{"formula": "V3Ti3C4", "sg": "P3m1", "xc": "DFT (PBEsol)", "electronic DOS in a window of about ±0.2 eV centered on the Fermi energy [states/eV per atom]": 0.498, "DOS spin polarization near E_F [%]": 0.27, "largest on-site spin moment [μ_B]": 0.458}
{"formula": "Sn3Ge7Si2", "sg": "Cm", "xc": "DFT (PBEsol)", "enthalpy of formation [eV/atom]": 0.08}
{"formula": "Sc4SnSbTe2", "sg": "P2/m", "xc": "DFT (PBEsol)", "average volume per atom [Å^3/atom]": 24.6}
{"formula": "InSb5Te9", "sg": "P3m1", "xc": "r2SCAN+D3(BJ)", "average volume per atom [Å^3/atom]": 32.5}
{"formula": "CdNi8", "sg": "I4/mmm", "xc": "SCAN+rVV10", "remark": "doubtful: it includes the strain energy of another functional's geometry", "enthalpy of formation [eV/atom]": 0.10}
{"formula": "Al5GaAs4Sb2", "sg": "P3m1", "case": "shear strain of +1.8% between the [0001] and [1-100] directions", "xc": "HSE06 hybrid DFT", "computed bandgap energy [eV]": 0.57}
{"formula": "Ni3Pt4Cr", "sg": "I4/mmm", "case": "uniaxial strain ε = -1.2% along [001]", "xc": "DFT-LDA", "average volume per atom [Å^3/atom]": 12.6}
{"formula": "CuAuBa2As2", "sg": "P-6m2", "case": "at a pressure of 6 GPa", "xc": "DFT (PBEsol)", "computed bandgap energy [eV]": 0.00}
{"formula": "NbZnF6", "sg": "Fm-3m", "xc": "TM", "remark": "doubtful: it includes the strain energy of another functional's geometry", "enthalpy of formation [eV/atom]": -2.68}
{"formula": "Na2PbI4", "sg": "Imma", "case": "Imma order with 62% unlike pairs", "xc": "SCAN+rVV10", "remark": "doubtful: it includes the strain energy of another functional's geometry", "configurational energy (Cmmm ordering taken as zero) [meV/atom]": 47.99}
{"formula": "Kr (krypton)", "sg": "P63/mmc", "xc": "vdW-DF3-opt2", "bulk modulus B_0 [GPa]": 4, "measured": "Kr (fcc, Fm-3m): bulk modulus 3.5 GPa"}
{"formula": "C5H4N2O3Se2", "sg": "P-1", "xc": "rVV10", "remark": "doubtful", "hole conductivity effective mass (directional harmonic mean) [m_0]": 2.358}
{"formula": "Sn2Cd3S3Se2", "sg": "Imm2", "xc": "r2SCAN meta-GGA", "computed smallest direct gap [eV]": 1.092}
{"formula": "Ru4UB", "sg": "P6/mmm", "xc": "DFT (PBEsol)", "enthalpy of formation [eV/atom]": -0.04}
{"formula": "SnSi4C", "sg": "Imm2", "case": "-2.4% (001) biaxial strain", "xc": "DFT-LDA", "electronic DOS in a window of about ±0.2 eV centered on the Fermi energy [states/eV per atom]": 0.202, "strain energy [meV/atom]": 10.95, "average in-plane normal stress (+ tensile, − compressive) [GPa]": -4.464}
{"formula": "davemaoite (monocalcium silicate)", "sg": "Pm-3m", "case": "-2.25% (001) biaxial strain", "xc": "rigid-ion Morse (force field)", "average volume per atom [Å^3/atom]": 9.5, "measured": "unstrained CaSiO3 (P-1): volume 13.36 Å³/atom (diffraction)"}
{"formula": "Pt2Pd3Fe3", "sg": "Pmmm", "case": "lattice parameters set to Fe3Pd3Ni2 values", "xc": "BEEF-vdW", "electronic DOS in a window of about ±0.2 eV centered on the Fermi energy [states/eV per atom]": 0.724, "DOS spin polarization near E_F [%]": -44.01, "largest on-site spin moment [μ_B]": 3.034}
{"formula": "In4SrAs2", "sg": "C2/m", "xc": "PET-OMat-S (machine-learned potential)", "enthalpy of formation [eV/atom]": -0.27}
{"formula": "Fe2MnNi5", "sg": "Pmmm", "xc": "DFT (PBEsol)", "enthalpy of formation [eV/atom]": -0.02}
{"formula": "rutile-type palladium difluoride", "case": "relaxed from the Pnnm structure", "xc": "HSE12s", "remark": "doubtful", "computed bandgap energy [eV]": 0.78}
{"formula": "MoZrHfS6", "sg": "P-31c", "xc": "rev-vdW-DF2", "remark": "doubtful: the cells may be in different spin or electronic states, so their differences needn't come from the stated change", "net magnetization [Bohr magnetons per atom]": 0.17}
{"formula": "Ni3Pd2Co2", "sg": "C2/m", "xc": "PET-OMat-S (machine-learned potential)", "bulk modulus B_0 [GPa]": 170}
{"formula": "GaIn5As3Sb3", "sg": "Pmm2", "case": "+1.2% uniaxial strain along [100]", "xc": "HSE06 hybrid DFT", "computed bandgap energy [eV]": 0.18}
{"formula": "TeI4 (tellurium(IV) iodide)", "sg": "I41/amd", "case": "uniaxial strain ε = +1.5% along [001]", "xc": "DFT-LDA", "remark": "doubtful", "hole conductivity effective mass (directional harmonic mean) [m_0]": 1.459}
{"formula": "PbSnO3 (lead metastannate)", "sg": "I4/mcm", "case": "-0.75% (001) biaxial strain", "xc": "DFT-LDA", "computed bandgap energy [eV]": 1.71, "measured": "unstrained PbSnO3 (Fd-3m): band gap 2.8 eV (powder, UV-vis diffuse reflectance)"}
{"formula": "In5PAs4", "sg": "Imm2", "case": "+2.25% (100) biaxial strain", "xc": "PET-OMat-S (machine-learned potential)", "average volume per atom [Å^3/atom]": 29.9}
{"formula": "InAlGa4Sc2O12", "sg": "C2", "case": "uniaxial strain ε = -2% along [100]", "xc": "r2SCAN meta-GGA", "cell parameter a [Å]": 9.466, "b [Å]": 9.116, "cell length c [Å]": 5.334, "calculated density [g/cm^3]": 5.133, "mean nearest-neighbour (NN) spacing [Å]": 1.880, "shortest Ga–X distance (X in the first shell) [Å]": 1.822}
{"formula": "B3P2As", "sg": "Pmm2", "case": "at a pressure of 16 GPa", "xc": "DFT (PBEsol)", "computed smallest direct gap [eV]": 1.008}
{"formula": "Al3Ga2InN6", "sg": "P3m1", "xc": "r2SCAN meta-GGA", "calculated density [g/cm^3]": 5.018, "mean nearest-neighbour (NN) spacing [Å]": 1.922, "cell parameter a [Å]": 3.197, "cell length c [Å]": 15.67, "mean distance d_avg of the 4 nearest atoms from the N site [Å]": 1.961}
{"formula": "Ni5Cr3", "sg": "Cmmm", "xc": "revTPSS", "remark": "doubtful", "average volume per atom [Å^3/atom]": 10.9}
{"formula": "Pd2Ti", "sg": "I4/mmm", "case": "at a pressure of 20 GPa", "xc": "PBEsol+DMFT", "largest persistent d-electron local moment in the paramagnet [μ_B]": 0.094, "largest unscreened (instantaneous) d-shell local moment [μ_B]": 1.592, "effective mass enhancement": 1.098}
{"formula": "Mo", "sg": "Fd-3m", "xc": "DFT (PBEsol)", "electronic DOS in a window of about ±0.2 eV centered on the Fermi energy [states/eV per atom]": 1.399}